{"formula": "matlockite-type SrFBr", "sg": "P4/nmm", "case": "+1.8% shear strain between [001] and [110]", "xc": "PBE+D3+SOC", "mh* (harmonic average over directions) [m₀]": 1.118}
{"formula": "molybdenum diphosphide", "sg": "C2/m", "case": "[010], [001] shear strain component = +3.38%", "xc": "DFT (LDA)", "density of electronic states g(E) within roughly 0.2 eV on either side of the Fermi level [states/eV per atom]": 0.244}
{"formula": "EuPdZn", "sg": "Pnma", "xc": "PBE+U", "total magnetic moment per atom [Bohr magnetons per atom]": 2.40}
{"formula": "Ir2Pt2GeSi", "sg": "P3m1", "xc": "PET-OMat-S (machine-learned potential)", "incompressibility [GPa]": 187}
{"formula": "Pd2NBr", "sg": "P42", "xc": "DFT-PBE", "mean atomic volume [A^3/atom]": 20.7}
{"formula": "CaMn2P2", "sg": "P-3m1", "case": "spin-polarized, FM", "xc": "DFT-r2SCAN", "total magnetic moment per atom [Bohr magnetons per atom]": 1.09}
{"formula": "TaSi3C4", "sg": "Cm", "case": "under biaxial strain of +1.5% in the (100) plane, other dimensions fixed", "xc": "PET-OMat-S (machine-learned potential)", "total energy per atom referenced to zero strain [meV atom⁻¹]": 6.263, "⟨σ∥⟩ (tension positive) [GPa]": 6.045}
{"formula": "LiFeF4", "sg": "I41/amd", "xc": "DFT-r2SCAN", "remark": "not the ground state", "highest spin magnetic moment among all atomic sites [μ_B]": 4.263}
{"formula": "elemental selenium", "sg": "P3121", "xc": "r2SCAN+D3(BJ)", "remark": "doubtful: it relaxed to a cell whose proportions differ from the given one's by over 8%", "mean atomic volume [A^3/atom]": 26.9, "expt.": "volume = 27.26 Å³/atom (diffraction)"}
{"formula": "PdTiMoSe6", "case": "two-dimensional (2D) nanosheet, biaxially strained in plane by +1.2%", "xc": "DFT-PBE", "computed Eg [eV]": 0.00}
{"formula": "Si3C", "sg": "R3m", "xc": "DFT-PBEsol", "remark": "doubtful: the k-mesh, or the interpolation on it, may be too coarse", "a [Å]": 3.291, "crystallographic density Dx [g/cc]": 2.831, "mean nearest-neighbour distance [Å]": 2.011, "shortest C–X distance (X in the first shell) [Å]": 1.904, "maximum first-shell bond length around carbon [Å]": 1.979}
{"formula": "ordered Ta0.5Nb0.5P", "sg": "P-6", "xc": "rSCAN", "density of electronic states g(E) within roughly 0.4 eV on either side of the Fermi level [states/eV per atom]": 0.366}
{"formula": "perovskite KZnF3", "sg": "Pm-3m", "xc": "HSE06@PBE", "computed direct gap Eg,dir [eV]": 7.885}
{"formula": "Si2GeO6", "sg": "C2", "case": "-2% biaxial strain in the (001) plane", "xc": "vdW-DF2", "electron effective mass [m₀]": 0.57}
{"formula": "SnSi11", "sg": "R3", "case": "+3% (0001) biaxial strain", "xc": "DFT-PBEsol", "computed direct gap Eg,dir [eV]": 0.346}
{"formula": "tantalum(III) nitride", "sg": "P63/mmc", "xc": "WC", "mean atomic volume [A^3/atom]": 10.5, "expt.": "volume = 9.89 Å³/atom (diffraction)"}
{"formula": "Fe3CoTe4", "sg": "P-4m2", "xc": "rev-vdW-DF2", "density of electronic states g(E) within roughly 0.2 eV on either side of the Fermi level [states/eV per atom]": 0.826, "spin polarization P close to the Fermi level [%]": 3.24, "highest spin magnetic moment among all atomic sites [μ_B]": 1.981}
{"formula": "SnSi5C4Ge2", "sg": "Cm", "case": "+2.25% (010) biaxial strain", "xc": "SevenNet-l3i5 (machine-learned potential)", "total energy per atom referenced to zero strain [meV atom⁻¹]": 10.66, "⟨σ∥⟩ (tension positive) [GPa]": 5.130}
{"formula": "Ce3ZrO8", "sg": "P4/mmm", "case": "P-4m2 starting geometry", "xc": "DFT-PBE", "computed Eg [eV]": 1.99}
{"formula": "HfTiN2", "sg": "P4/mmm", "xc": "DFT-PBE", "mean atomic volume [A^3/atom]": 10.8}
{"formula": "CoCu", "sg": "P-6m2", "case": "[11-20] axis strained uniaxially by -0.8%", "xc": "DFT-PBEsol", "total magnetic moment per atom [Bohr magnetons per atom]": 0.83}
{"formula": "Gd2Rh9B4C2", "sg": "P6/mmm", "xc": "PBE+U", "highest spin magnetic moment among all atomic sites [μ_B]": 6.900}
{"formula": "CdSnO2", "sg": "P4/nmm", "case": "at 1.5 GPa", "xc": "HSE06@PBE", "computed Eg [eV]": 1.34}
{"formula": "WMoS2Se2", "sg": "R3m", "case": "under 3 GPa", "xc": "RPBE", "computed Eg [eV]": 0.46, "expt.": "WMoS2Se2 (alloy, P63/mmc): optical gap = 1.74 eV (nanostructure, UV-Vis absorbance)"}
{"formula": "SnZrSi2O8", "sg": "I-4m2", "xc": "rigid-ion Morse (force field)", "remark": "without LO-TO splitting", "highest Γ-point phonon frequency [cm-1]": 1055}
{"formula": "Hg2AsF", "sg": "R-3m", "case": "under 10 GPa", "xc": "DFT-PBEsol", "crystallographic density Dx [g/cc]": 12.62}
{"formula": "TaS2", "case": "sheet", "xc": "DFT-PBE", "density of electronic states g(E) within roughly 0.4 eV on either side of the Fermi level [states/eV per atom]": 0.456, "maximum zone-centre phonon frequency ω_max of the modelled cell [cm-1]": 365.2}
{"formula": "Ta2Nb3C2N3", "sg": "Amm2", "case": "-1% (001) biaxial strain", "xc": "DFT-r2SCAN", "a [Å]": 2.840, "cell parameter along the b axis [Å]": 2.964, "c-axis lattice parameter [Å]": 26.01, "crystallographic density Dx [g/cc]": 10.72, "mean nearest-neighbour distance [Å]": 2.221, "shortest N–X distance (X in the first shell) [Å]": 2.192}
{"formula": "NaAsSe2", "sg": "R-3m", "xc": "DFT-PBE", "E_f [eV atom⁻¹]": -0.52}
{"formula": "NaBaHfBiO6", "sg": "F-43m", "case": "-2.25% strain along [110], no Poisson relaxation", "xc": "DFT-r2SCAN", "computed direct gap Eg,dir [eV]": 2.206}
{"formula": "HfTi3C4", "sg": "C2/m", "xc": "PET-OMat-S (machine-learned potential)", "min. optical phonon freq. at Γ (imag. as negative) [cm-1]": 186.9}
{"formula": "TiMoN2", "sg": "P3m1", "xc": "DFT (LDA)", "density of electronic states g(E) within roughly 0.2 eV on either side of the Fermi level [states/eV per atom]": 0.564, "highest spin magnetic moment among all atomic sites [μ_B]": 0.000}